Simulation summary

Compound & Symmetry & Case & Theory & Remark & Result & measured \\
\hline
tetragonal HfO$_2$ & - & - & GGA-PBEsol & doubtful & hole mass (harmonic mean over directions) 1.371 m_e & - \\
MgSiAs$_2$O$_8$ & Amm2 & +2% uniaxial strain along [010] & r²SCAN & - & longest distance from Si to its first shell of neighbours 1.865 Å; mean transverse strain -0.447 % & - \\
In2Ga3AlSb6 & P3m1 & +3% shear strain between [1-100] and [11-20] & PBE+D3(BJ) & - & energy relative to the unstrained cell 2.121 meV/atom; shear stress 0.776 GPa & - \\
CSi$_3$ & P-4m2 & at 3 GPa & GGA-PBE & - & lattice constant a 3.411 Å; lattice constant c 4.996 Å; density 2.750 g/cm³; mean distance to the nearest neighbour 2.051 Å; shortest distance from Si to its first shell of neighbours 1.978 Å; longest distance from Si to its first shell of neighbours 2.268 Å & - \\
Cd$_2$Zn$_2$S$_3$Se & P3m1 & +1.5% biaxial strain in the (0001) plane, other dimensions held & GGA-PBEsol & - & energy relative to the unstrained cell 4.398 meV/atom; mean in-plane stress, positive in tension 2.010 GPa & - \\
Sn$_2$S$_2$SeTe & P3m1 & -1.5% uniaxial strain along [0001], other dimensions held & LDA & - & density of states within about 0.4 eV of the Fermi level 0.272 states/eV per atom & - \\
MgTiO3 & - & sheet & r2SCAN+rVV10 & - & hole mass (harmonic mean over directions) 1.961 m_e; mean in-plane Young's modulus of the sheet 112.9 N/m & - \\
Ga$_2$AlN$_3$ & Cc & -1% biaxial strain in the (001) plane & vdW-DF-cx & - & hole mass (harmonic mean over directions) 0.481 m_e & - \\
WO$_2$ & P6$_3$/mmc & - & PBE+D3(BJ) & without LO-TO splitting & highest zone-center phonon 712 cm-1 & - \\
HfZrTi2O8 & Cm & -3% uniaxial strain along [010] & r²SCAN & - & energy relative to the unstrained cell 8.062 meV/atom; uniaxial stress, positive in tension -6.313 GPa & - \\
1T-HfSe$_2$ & P-3m1 & -1% biaxial strain in the (0001) plane & LDA & - & lowest optical phonon at the zone centre (negative if imaginary) 101.6 cm⁻¹ & - \\
MnVO$_3$ & R3c & - & GGA-PBEsol & - & formation energy -2.02 eV/atom & - \\
ZnSnO$_2$ & P4mm & - & r²SCAN & - & calculated smallest direct gap 2.037 eV & - \\
Ba$_2$ZrSnO$_6$ & P4/mmm & - & HSE06@PBE & - & calculated band gap 3.99 eV & BaZr0.5Sn0.5O3 (alloy, Pm-3m): band gap = 4.2 eV (UV-vis diffuse reflectance at room temperature) \\
ScInGa2O6 & R3 & - & GGA-PBEsol & doubtful & hole mass (harmonic mean over directions) 1.964 m_e & - \\
alpha-MgCl2 & R-3m & - & PBE+D3(BJ) & - & density 2.383 g/cm³; mean distance to the nearest neighbour 2.501 Å; lattice constant a 3.617 Å; lattice constant c 17.57 Å; shortest distance from Mg to another atom 2.501 Å & density = 2320 kg/m³ (hexagonal, 298 K), a = 3.632, c = 17.795 Å \\
LiMgAs & F-43m & +0.75% uniaxial strain along [001] & GW (G₀W₀@PBE) & - & calculated smallest direct gap 2.495 eV & - \\
TaAl5 & R-3c & +1.5% uniaxial strain along [0001] & LDA & - & calculated band gap 0.00 eV & - \\
Ga$_2$O$_3$ & P3$_1$21 & - & GGA-PBEsol & - & density 4.681 g/cm³; mean distance to the nearest neighbour 1.811 Å; lattice constant a 5.179 Å; lattice constant c 8.589 Å; mean distance from the Ga site to its 3 nearest neighbours 1.838 Å & Ga2O3 (α, R-3c): density = 6.44 g/cm³ (X-ray density) \\
Mn3Fe2TiO8 & C2/m & - & PBE+U & - & lattice constant a 19.83 Å; lattice constant b 6.183 Å; lattice constant c 5.401 Å; β of the conventional cell 99.70 ° & - \\
MnRu$_3$Pt$_2$Pd$_2$ & Pmmm & on the lattice of MnFe3Pt2Pd2 & GGA-PBEsol & - & density of states within about 0.2 eV of the Fermi level 1.143 states/eV per atom; spin polarisation near the Fermi level 15.81 %; largest spin moment on one atom 1.863 μB & - \\
LaLuO$_3$ & P3m1 & - & GGA-PBE & doubtful & mean distance to the nearest neighbour 2.279 Å; shortest distance from O to its first shell of neighbours 2.143 Å & - \\
Al$_2$GeSiO$_7$ & Cm & - & GGA-PBEsol & - & density 3.836 g/cm³; mean distance to the nearest neighbour 1.704 Å; lattice constant a 6.350 Å; lattice constant b 7.835 Å; lattice constant c 4.924 Å; β of the conventional cell 109.6 ° & - \\
La$_2$PdCuSb$_4$ & P-4m2 & -3% biaxial strain in the (001) plane & GGA-PBEsol & - & density of states within about 0.2 eV of the Fermi level 0.475 states/eV per atom; energy relative to the unstrained cell 14.46 meV/atom; mean in-plane stress, positive in tension -3.316 GPa & - \\
CsInSe & Cmcm & - & MACE-MPA-0 (machine-learned potential) & - & volume 45.6 Å³/atom & - \\
Pd$_2$MnO$_4$ & I4$_1$/amd & - & PBE+U & - & lattice constant a 6.394 Å; lattice constant c 8.546 Å & - \\
Sc4YAlN6 & C2/m & - & GGA-PBE & doubtful: the gap is so narrow that the bands may be inverted & electron effective mass 0.26 m_e & - \\
anti-K2NiF4-type Sr$_4$Sb$_2$O & - & - & GGA-PBEsol & - & volume 29.8 Å³/atom & - \\
Tl$_2$Ga$_2$SSe$_3$ & - & two-dimensional (2D) nanosheet & HSE & - & calculated band gap 1.71 eV & - \\
ZnIn$_2$S$_4$ & - & two-dimensional (2D) nanosheet, +3% uniaxial strain along a shortest lattice vector & TPSS & - & calculated band gap 0.00 eV & - \\
Re$_2$S$_3$Te & P3m1 & - & LDA & - & magnetic moment 0.04 μB/atom & - \\
TaNiGe$_2$ & I4/mmm & - & PW91 & - & calculated band gap 0.00 eV & - \\